Calculated properties

Task: estimate the PBEsol result for Fe4IrAl5 (space group P4/mmm) (+0.8% biaxial strain in the (001) plane).
Answer: volume 12.0 Å³ per atom

Task: estimate the SevenNet-l3i5 (machine-learned potential) result for Al$_{3}$Ba$_{7}$O$_{2}$ (space group Cmmm).
Answer: volume 33.5 Å³ per atom

Q: What does HSE06 give for CdAg$_{2}$SiS$_{2}$Se$_{2}$ (space group C2) (under biaxial strain of +1.6% in the (001) plane)?
A: The volume is 24.3 Å³ per atom.

Task: estimate the HSE06 result for V$_{6}$PdPtSi$_{4}$ (space group Pm) (uniaxial strain ε = -1% along [010]).
Answer: volume 13.2 Å³ per atom

Task: estimate the r2SCAN result for AlInCdSe$_{4}$ (space group I$\bar{4}$).
Answer: volume 28.0 Å³ per atom

Q: What does r2SCAN give for IrRu$_{3}$ (space group P3m1)?
A: The volume is 13.7 Å³ per atom.

In the lab, NbSe2 (P63/mmc) shows a volume of 21.44 Å³/atom (diffraction).
Q: What does GFN1-xTB (tight binding) give for 2H-NbSe$_{2}$?
A: The volume is 17.8 Å³ per atom.

Task: estimate the PBEsol result for Rh$_{3}$Ru$_{4}$ (space group I4/mmm).
Answer: volume 13.4 Å³ per atom

Experiment gives Ga2O3 (C2/m) a volume of 10.44 Å³/atom (273 K, diffraction).
Q: What does MACE-MPA-0 (machine-learned potential) give for corundum-type Ga$_{2}$O$_{3}$?
A: The volume is 10.0 Å³ per atom.

Q: What does LDA give for GaPu (space group R$\bar{3}$m) (remark: not the ground state; doubtful: it relaxed to a cell whose proportions differ from the given one's by over 8%)?
A: The volume is 15.8 Å³ per atom.

Q: What does PBEsol give for Ni$_{7}$Co$_{2}$MoW$_{2}$ (space group C2/m) (under biaxial strain of -4.5% in the (010) plane)?
A: The volume is 11.2 Å³ per atom.

When unstrained SnSe (Fm-3m) is measured, the volume is 27.27 Å³/atom (diffraction).
Task: estimate the WC result for rock-salt SnSe (space group Fm-3m) (+1.5% biaxial strain in the (111) plane).
Answer: volume 26.6 Å³ per atom